{"formula": "Ga2NP", "sg": "P3m1, trigonal", "xc": "PET-MAD-S 1.6 (machine-learned potential)", "lowest Γ-point phonon frequency excluding acoustic modes (imaginary reported as negative) [cm-1]": 102.1}
{"formula": "NaAlSSe", "sg": "R3m, rhombohedral", "xc": "DFT-LDA", "bulk modulus K [GPa]": 36}
{"formula": "PdNi3Si4", "sg": "Pm, monoclinic", "case": "+3% biaxial strain parallel to (001)", "xc": "DFT-LDA", "unit-cell parameter a [angstrom]": 5.364, "length of lattice vector b [angstrom]": 3.450, "lattice parameter c [angstrom]": 5.465, "mass density [g/cm³]": 6.484, "mean nearest-neighbor separation [angstrom]": 2.295, "shortest Si nearest-neighbour distance [angstrom]": 2.237}
{"formula": "cubic Laves phase LuAl2", "sg": "Fd-3m", "xc": "r²SCAN", "average volume per atom [Å³/atom]": 19.1}
{"formula": "anatase-type ZrO2", "sg": "I41/amd", "case": "-0.5% uniaxial strain along [001]", "xc": "rigid-ion Morse (force field)", "average volume per atom [Å³/atom]": 14.2, "measured": "unstrained ZrO2 (P21/c): volume = 11.88 Å³/atom (diffraction)"}
{"formula": "Sr2CaTi3O9", "sg": "P4/mmm, tetragonal", "case": "pressurized to 6 GPa", "xc": "GGA-PBEsol", "remark": "doubtful", "directionally averaged hole effective mass (harmonic mean) [m_e]": 1.104}
{"formula": "Cd2Zn3Se4Te", "sg": "Imm2, orthorhombic", "case": "-3% biaxial strain parallel to (001)", "xc": "GGA-PBE", "remark": "doubtful", "directionally averaged hole effective mass (harmonic mean) [m_e]": 0.536}
{"formula": "AlB5As6", "sg": "Amm2, orthorhombic", "xc": "r2SCAN+rVV10", "remark": "doubtful: it includes the strain energy of another functional's geometry", "formation enthalpy [eV/atom]": 0.38}
{"formula": "Hf4Zr2NbN7", "sg": "C2/m", "xc": "MACE-MPA-0 (machine-learned potential)", "modulus of rigidity (Hill average) [GPa]": 125.2, "polycrystalline Young's modulus (Hill) [GPa]": 324.9, "νH": 0.297, "longitudinal wave velocity of the polycrystalline aggregate [km/s]": 6.297, "polycrystalline shear wave velocity [km/s]": 3.382, "Debye temperature derived from elastic moduli [K]": 494.1}
{"formula": "In2Ga2SSe3", "sg": "P3m1, trigonal", "case": "-3% biaxial strain parallel to (0001)", "xc": "vdW-DF", "directionally averaged hole effective mass (harmonic mean) [m_e]": 0.434}
{"formula": "ordered In0.5Sc0.5N", "sg": "P-4m2, tetragonal", "case": "lattice parameters set to InGaN2 values", "xc": "GGA-PBE", "lowest Γ-point phonon frequency excluding acoustic modes (imaginary reported as negative) [cm-1]": 137.3}
{"formula": "fcc Cu", "xc": "WC+SOC", "electronic density of states near the Fermi level (within about 0.2 eV) [states/eV per atom]": 0.300, "mean carrier speed at the Fermi energy [10⁵ m/s]": 10.84}
{"formula": "L10 FePd", "case": "pressurized to 1.5 GPa", "xc": "EAM (force field)", "average volume per atom [Å³/atom]": 13.3}
{"formula": "δ-WN", "sg": "P-6m2, hexagonal", "xc": "GGA-PBEsol", "single-crystal elastic constant C13 [GPa]": 283.7, "single-crystal elastic constant C33 [GPa]": 752.6, "single-crystal elastic constant C44 [GPa]": 127.6, "νH": 0.305, "longitudinal wave velocity of the polycrystalline aggregate [km/s]": 6.317, "polycrystalline shear wave velocity [km/s]": 3.343}
{"formula": "ordered InP0.5As0.5", "sg": "P-4m2, tetragonal", "case": "uniaxially strained by +1% along [001]", "xc": "SevenNet-l3i5+D3(BJ) (machine-learned potential)", "remark": "without LO-TO splitting", "highest Γ-point phonon frequency [cm-1]": 320}
{"formula": "ordered Mg0.5Zn0.5Se", "sg": "P3m1, trigonal", "xc": "GGA-PBE", "formation enthalpy [eV/atom]": -0.97}
{"formula": "CrN", "sg": "P63/mmc", "xc": "RPBE", "average volume per atom [Å³/atom]": 8.3, "measured": "CrN (Fm-3m): volume = 8.92 Å³/atom (diffraction)"}
{"formula": "AgTe3", "sg": "Im-3m, cubic", "case": "uniaxially strained by -1.5% along [111]", "xc": "GGA-PBE", "strain energy Es [meV per atom]": 0.733, "uniaxial stress (+ tensile, − compressive) [GPa]": -0.538}
{"formula": "Ti2MoAl", "sg": "Fm-3m", "xc": "SCAN", "electronic density of states near the Fermi level (within about 0.2 eV) [states/eV per atom]": 0.637, "mean carrier speed at the Fermi energy [10⁵ m/s]": 3.278}
{"formula": "HfPtS4", "sg": "P2/m", "case": "-2% uniaxial strain along [100]", "xc": "MACE-MPA-0+D3(BJ) (machine-learned potential)", "remark": "without LO-TO splitting", "highest Γ-point phonon frequency [cm-1]": 343}
{"formula": "ordered ZnS0.5Se0.5", "sg": "P3m1, trigonal", "xc": "WC", "calculated E_gap [eV]": 1.27}
{"formula": "Al2PAs", "sg": "P-4m2", "case": "+1.2% biaxial strain in the (001) plane", "xc": "optB86b-vdW", "calculated minimum direct band gap [eV]": 1.396}
{"formula": "Mn2AsPS6", "case": "two-dimensional crystal", "xc": "GGA-PBEsol", "remark": "doubtful", "conduction band minimum below the vacuum level [eV]": 4.66}
{"formula": "AuGa2", "sg": "P4/mmm, tetragonal", "xc": "GGA-PBEsol", "remark": "doubtful", "mean carrier speed at the Fermi energy [10⁵ m/s]": 9.387}